Computed values

- Sr2ZnO3 (Immm): DSH calculated minimum direct energy gap 5.204 eV
- Cu2GeSiAs4 (I-42m): DFT (PBEsol) bulk modulus 80 GPa
- RbAlO2 (I-42d): mBEEF mean atomic volume 15.7 Å³ per atom; vs experimental value: RbAlO2 (Fd-3m): volume 15.47 Å³/atom (diffraction)
- Tl2CdZnF6 (P4/mmm): SevenNet-0 (machine-learned potential) GH 22.17 GPa, VRH-averaged elastic modulus E 59.06 GPa, elastic stiffness constant C11 96.97 GPa, elastic stiffness constant C12 40.34 GPa, elastic stiffness constant C13 39.00 GPa, elastic stiffness constant C33 96.25 GPa
- MgZr2N (R3m): PET-OMat-S (machine-learned potential) elastic stiffness constant C44 30.92 GPa, ν_VRH 0.268, longitudinal sound speed in the polycrystalline material 5.326 km/s, transverse wave speed cT in a polycrystalline solid 2.998 km/s, elastic-constant Debye temperature TD 377.3 K
- Ag2Al2SSe3 (C2): DFT-LDA (remark: doubtful: it includes the strain energy of another functional's geometry) formation enthalpy -0.61 eV/atom
- Y2FeZnC (P4/mmm), +1.2% uniaxial strain along [110]: r2SCAN meta-GGA lattice parameter along the a axis 4.970 angstrom, cell parameter along the c axis 3.633 angstrom, ρ_calc 5.756 g cm⁻³, average nearest-neighbor distance 2.336 angstrom, shortest Fe–X distance (X in the first shell) 1.816 angstrom, maximum first-shell bond length around iron 1.816 angstrom
- Ca2BiI (R-3m): SCAN0 calculated minimum direct energy gap 2.529 eV
- Al3NPAs (P3m1): HSE12 calculated electronic band gap 0.47 eV
- FeSi2 (Fm-3m), +1% biaxial strain in the (111) plane, other dimensions held: DFT (PBEsol) lowest Γ-point phonon frequency excluding acoustic modes (imaginary reported as negative) 295.9 cm⁻¹
- Tl2BaSn2Te4 (C2/m): DFT (PBEsol) lowest Γ-point phonon frequency excluding acoustic modes (imaginary reported as negative) 22.77 cm⁻¹
- Pb2P2Te5 (P-3m1): HSE06 hybrid DFT calculated electronic band gap 0.54 eV